{"formula": "Zr3O2 (10-11) surface", "sg": "R-3c", "case": "film 13.8 angstroms in thickness", "xc": "HSE06", "work function Φ [eV]": 2.81}
{"formula": "chalcopyrite CuInTe2", "case": "Pb substitutional on Cu (Pb_Cu), 1/8 substitution", "xc": "PET-OMat-S (machine-learned potential)", "substitutional energy [eV]": 0.71}
{"formula": "Ta3AlB8", "sg": "P6/mmm", "case": "Cl substitutional on B (Cl_B) (site 1 of 2), 12.5% Cl substitution", "xc": "PBEsol", "remark": "doubtful: the average over energy may be far from the value at the Fermi level itself, and can even change the other way", "D(E) averaged from about 0.4 eV below to about 0.4 eV above E_F [states/eV per atom]": 0.273}
{"formula": "Cs2CaZn2Se2S2", "sg": "C2/m", "xc": "HSE06", "nearest-neighbor distance averaged over S atoms [Å]": 2.433, "nearest-neighbor distance averaged over Se atoms [Å]": 2.410}
{"formula": "Ca3As2P", "sg": "P-62m", "case": "Sc substitutional on Ca (Sc_Ca) (site 2 of 2), 1/18 substitution", "xc": "r2SCAN", "computed energy separation between the highest filled and lowest empty states [eV]": 0.000}
{"formula": "WMoSeTe3", "sg": "P3m1", "case": "Bi substitutional on Mo (Bi_Mo) (site 1 of 2), 1/6 substitution", "xc": "r²SCAN+rVV10", "substitutional energy [eV]": 3.99}
{"formula": "CrAs2 (010) surface", "sg": "Cmc21", "case": "film 5.7 angstroms in thickness", "xc": "BLYP+U", "largest atomic spin magnetic moment [μ_B]": 3.687}
{"formula": "ordered HgSe0.2Te0.8 (100) surface", "sg": "I-4", "case": "film 10.2 angstroms in thickness", "xc": "HSE06", "computed direct band gap [eV]": 1.936}
{"formula": "Nb2WMo4", "sg": "R3m", "case": "Ta substituting for Nb (site 1 of 2), 1 in 8", "xc": "r2SCAN", "D(E) averaged from about 0.4 eV below to about 0.4 eV above E_F [states/eV per atom]": 0.478}
{"formula": "ordered SnS1.6Se0.4", "sg": "C2/m", "xc": "HSE12+SOC", "remark": "doubtful: the k-points may have missed a band edge, or a crossing of bands", "computed energy gap [eV]": 1.99, "experimental value": "SnS1.6Se0.4 (alloy, P-3m1): optical gap 1.9 eV (300 K, piezoreflectance)"}
{"formula": "Ca3CrN3", "sg": "Cmcm", "xc": "MS-B86bl", "net magnetization [μB per atom]": 0.14}
{"formula": "Ba4AgIn (101) surface", "sg": "P4/mmm", "case": "film 15.9 angstroms in thickness", "xc": "HSE06", "D(E) averaged from about 0.2 eV below to about 0.2 eV above E_F [states/eV per atom]": 0.912}
{"formula": "Cs2RbAsF6 (110) surface", "sg": "Fm-3m", "case": "film 10.0 angstroms in thickness", "xc": "PBEsol", "electron affinity χ [eV]": 1.55}
{"formula": "Ti2Rh9Cu", "sg": "P4/mmm", "case": "neutral Rh vacancy (V_Rh) (site 4 of 4), 48-atom supercell", "xc": "r2SCAN", "average outward displacement of the defect's nearest neighbors [Å]": -0.026, "maximum host-atom displacement [Å]": 0.058}
{"formula": "BaSr2RhO5 (100) surface", "sg": "Immm", "case": "film 5.7 angstroms in thickness", "xc": "PBEsol", "work function Φ [eV]": 3.28}
{"formula": "Ta4CN3 (11-20) surface", "sg": "P-6m2", "case": "film 4.4 angstroms in thickness", "xc": "r²SCAN+SOC", "D(E) averaged from about 0.2 eV below to about 0.2 eV above E_F [states/eV per atom]": 0.861}
{"formula": "InGa5AlSb7", "sg": "Cm", "case": "neutral Sb vacancy (V_Sb) (site 7 of 7), 28-atom simulation cell, with respect to the elemental phases", "xc": "HSE06", "remark": "doubtful: it includes the strain energy of another functional's geometry", "formation energy E_f [eV]": 3.35}
{"formula": "MgNiP", "sg": "P4/nmm", "case": "Ca substitutional on Mg (Ca_Mg), 1/16 substitution", "xc": "r²SCAN+rVV10", "D(E) averaged from about 0.4 eV below to about 0.4 eV above E_F [states/eV per atom]": 0.535}
{"formula": "Ag4BiSb", "sg": "F-43m", "case": "Sn substitutional on Bi (Sn_Bi), 1/4 substitution", "xc": "HSE06", "remark": "doubtful", "D(E) averaged from about 0.4 eV below to about 0.4 eV above E_F [states/eV per atom]": 0.337}
{"formula": "SrMgGa4 (11-20) surface", "sg": "P-6m2", "case": "film 4.4 angstroms in thickness", "xc": "HISS", "remark": "doubtful: it includes the strain energy of another functional's geometry", "surface energy per unit area [J/m²]": 0.76}
{"formula": "Ni4Au2Sn7", "sg": "C2/m", "case": "(001) surface, 8.2 Å film", "xc": "optPBE-vdW", "D(E) averaged from about 0.2 eV below to about 0.2 eV above E_F [states/eV per atom]": 0.628}
{"formula": "Ca4Ru4BC3", "sg": "I4mm", "xc": "r2SCAN", "remark": "doubtful", "isotropic Poisson ratio (VRH)": 0.234}
{"formula": "Zr3Co2PtAl3", "sg": "P-62m", "xc": "PBEsol", "bulk modulus B_0 [GPa]": 159}
{"formula": "Pd6CuAs", "sg": "I4/mmm", "xc": "optPBE-vdW", "computed energy gap [eV]": 0.00}